Calculated properties

crystal; symmetry; system; theory; result; observed
beta-trisilicon tetranitride; -; initial structure: P63/m; PBE; calculated smallest direct gap 4.542 eV; Si3N4 (c (cubic), Fd-3m): band gap = 4.8 eV
FeRuBr₆; -; 2D sheet; PBE; "density of states within about 0.2 eV of the Fermi level 0.776 states/eV per atom; spin polarisation near the Fermi level -94.50 %; largest spin moment on one atom 3.604 μB"; -
Sc3GaN4; Pm; -; PET-MAD-S 1.6 (machine-learned potential); formation energy -1.65 eV/atom; -
fluorite titanium(IV) oxide; -; -; PBE; formation energy -2.77 eV/atom; TiO2 (P42/mnm): formation enthalpy = -943.9 kJ/mol (298 K, CODATA review of thermochemical data)
GST-124; -; 2D sheet, +0.5% in-plane uniaxial strain perpendicular to the shortest lattice vector; rSCAN; calculated band gap 0.47 eV; -
NbTaN₂; P3m1, No. 156; -; PBEsol; "density 9.765 g/cm³; mean distance to the nearest neighbour 1.970 Å; lattice constant a 3.138 Å; lattice constant c 6.017 Å; mean distance from the Nb site to its 4 nearest neighbours 2.067 Å"; -
Nb₃SeI₇; P6₃mc, No. 186; pressurized to 2 GPa; PBE+D3(BJ); volume 28.4 Å³/atom; -
Li7SbO6; R3; -; PET-OMAD-S (machine-learned potential); volume 9.3 Å³/atom; volume = 9.05 Å³/atom (diffraction)
Al₂Cr₂K₂O₇; P3̄m1, No. 164; -; r²SCAN; largest spin moment on one atom 2.770 μB; -
Nb5WC3B3; P3m1; at 7.5 GPa; r²SCAN; "lattice constant a 3.231 Å; lattice constant c 14.96 Å; density 8.801 g/cm³; mean distance to the nearest neighbour 2.209 Å; mean distance from the W site to its 6 nearest neighbours 2.151 Å"; -
W2CuNiAl8; P4/mmm; -; r²SCAN; volume 17.4 Å³/atom; -
14H-carborundum; P3m1, No. 156; +1% isotropic strain within the (0001) plane; Tersoff (force field); "energy relative to the unstrained cell 3.713 meV/atom; mean in-plane stress, positive in tension 5.809 GPa"; -